Calculated properties

monoclinic ordered LaAl0.25Ga0.75 (Cm, no. 8) ((001) biaxial strain, ε = +2%) was studied in r2SCAN meta-GGA, where its largest Ga–ligand distance in the first coordination shell equals 2.675 Å and its (001) out-of-plane strain equals -1.674 %.
MgAs2 (I4122) was studied in SCAN, where its ΔH_f equals -0.4 eV/atom.
CV2 (P-3m1) (-1.2% uniaxial strain along [11-20]) was studied in PET-MAD-S 1.6 (machine-learned potential), where its atomic volume equals 11 A^3/atom. As measured, unstrained CV2 (Pbcn) has a volume of 10.99 Å³/atom (diffraction).
Within r2SCAN-L, cubic In2Ni (Fm-3m, no. 225) is found to have an atomic volume of 20 A^3/atom.